Crystal; Space group; Case; experimental value; Theory; Result
orthorhombic barium nickel trioxide (BaNiO3); Pnma; (102) face, spin-unpolarized; -; r²SCAN; surface energy per unit area 1.4 J m⁻²
TiSe2; R-3m; -; TiSe2 (P-3m1): volume = 21.80 Å³/atom (diffraction); r2SCAN+D4; V/N 25 A^3/atom
Zr9S; Fddd; wavelength: 633, thickness: 10; -; r2SCAN, from the optical spectrum; intraband plasma energy ħω_p 1.50 eV
tetragonal Ge1 O4 Pb1; I41/a; -; -; r²SCAN; magnetization M 0.0 μB/atom
MgCd4Te5; I-4m2; -; -; r2SCAN+rVV10; magnetization M 0.0 μB/atom
orthorhombic Cs2 O6 Sb1 V1; Pnma; temperature: 900, bands: hse06, carriers: electrons, doping: 19; -; phonons at Γ and the response to a field (r2SCAN); "zero-frequency dielectric constant ε(0) given to AMSET 7.8; polar phonon effective energy ħω_eff 28 meV"
monoclinic nickel(II) metavanadate (NiV2O6); C2/m; -; NiV2O6 (P-1): volume = 10.88 Å³/atom (diffraction); r2SCAN+U; V/N 11 A^3/atom
CuF2; P42/mnm; -; CuF2 (P21/c): ordered moment = 0.75 μB (for Cu, at 1.9 K, by neutron diffraction, on a powder); r²SCAN; "largest atomic magnetic moment 0.78 Bohr magnetons; μ_0M_s 0.32 T; energetic preference for ferromagnetism over the lowest-lying alternative ordering 11 meV per magnetic atom"
tetragonal Ag1 B1 S2; I-42d; carriers: holes, per-atom: 0.1; -; r²SCAN; "superconducting critical temperature T_c at a hole concentration of 0.1 per atom in r2SCAN 4.1 K; superconducting critical temperature T_c at a hole doping of 0.1 per atom (anisotropic theory, r2SCAN) 4.8 K; r2SCAN λ_ep at a hole doping of 0.1 h⁺/atom 0.66; r2SCAN logarithmically averaged phonon energy ħω_log at a doping of 0.1 holes per atom 14.7 meV"
cubic magnesium vanadium sulfide Mg3VS4; Pm-3m; -; -; r²SCAN; "shear modulus G 59 GPa; modulus of elasticity 142 GPa"
tetragonal strontium cerium vanadium oxide SrCeV2O8; I-4; spin-unpolarized; -; r2SCAN+U; "shear modulus G 47.7 GPa; modulus of elasticity 127 GPa"
orthorhombic strontium chromium vanadium oxide Sr4CrV3O12; Cmmm; -; -; r2SCAN+U; minimum optical vibrational frequency 71 cm⁻¹
tetragonal intermetallic Zr2Nb4In; P4/nmm; -; -; r2SCAN+rVV10; V/N 20 A^3/atom
rhombohedral ordered Na0.2Li0.8F; R-3m; -; -; r²SCAN; theoretical min. direct gap 8.20 eV
rhombohedral Ga3 H1 N3 Na1; R3m; (10-17) face; -; r²SCAN; surface energy per unit area 1.5 J m⁻²
LiInS2; Fd-3m; -; -; r²SCAN; ΔE_f -1.1 eV atom⁻¹